Computed values

Within LDA, tetragonal CuRh4Ti5 (P4/mmm) is found to have a volume of 14 Å³/atom. Within HISS, tetragonal SrAgO2 (P4/mmm) (+1.6% uniaxial strain along [001], other dimensions held) (remark: without LO-TO splitting) is found to have a highest zone-center phonon frequency of 575 cm-1. Within LDA, trigonal B3P2N (P3m1) is found to have a hole mass (harmonic mean over directions) of 0.384 m_e. monoclinic ordered Zn0.25Cd0.5Hg0.25S0.75Se0.25 (Pm) was studied in HSE06, where its volume equals 25 Å³/atom. Within HSE06, ZrGeO4 (I41/a) (+0.8% biaxial strain in the (100) plane) is found to have a lattice constant c of 10.64 Å, a density of 6.008 g/cm³, a mean distance to the nearest neighbour of 1.832 Å, a shortest distance from O to its first shell of neighbours of 1.770 Å, a longest distance from O to its first shell of neighbours of 1.772 Å and a strain normal to the (100) plane of -0.612 %. When unstrained ZrGeO4 (I41/a) is measured, a = 4.866, c = 10.55 Å (diffraction). Within PBEsol, hexagonal ordered Rb0.5Cs0.5YS2 (P-6m2) is found to have a formation energy of -1.9 eV/atom. HfNbSi (Ima2) was studied in PBEsol, where its volume equals 17 Å³/atom. Nb2CN (Cmc21) was studied in PBEsol, where its volume equals 11 Å³/atom. Ga2Al3Sb3As2 (Imm2) was studied in r2SCAN, where its density equals 4.613 g/cm³, its mean distance to the nearest neighbour equals 2.528 Å, its lattice constant a equals 4.216 Å, its lattice constant b equals 21.06 Å, its lattice constant c equals 5.963 Å and its mean distance from the Sb site to its 4 nearest neighbours equals 2.646 Å. Within PBEsol, orthorhombic ZrSi2C3 (Pmm2) (remark: without LO-TO splitting) is found to have a highest zone-center phonon frequency of 802 cm-1. Within OFR2, tetragonal YScAu (I4mm) is found to have a volume of 24 Å³/atom. Within PET-OMat-S (machine-learned potential), tetragonal Ta2Pd (I4/mmm) (remark: doubtful: the cell is unstable against strain in DFT) is found to have an elastic constant C11 of 282.4 GPa, an elastic constant C12 of 120.3 GPa, an elastic constant C13 of 153.3 GPa, an elastic constant C33 of 269.1 GPa and an elastic constant C44 of 52.35 GPa. Within mBJ, rhombohedral CdB2SiO6 (R-3) is found to have a mean electron effective mass of 0.56 m_e. AlB2-type ScB2 was studied in SCAN, where its density of states within about 0.4 eV of the Fermi level equals 0.275 states/eV per atom. NaBiSe2 (R-3m) was studied in PET-OMat-S (machine-learned potential), where its formation energy equals -0.7 eV/atom. Within r2SCAN, hexagonal HfScB4 (P6/mmm) is found to have a resistivity from phonons at 300 K (in the basal plane) of 7.188 μΩ cm, an electron-phonon coupling constant λ of 0.270 and an electrons' mean free path at 300 K of 17.72 nm.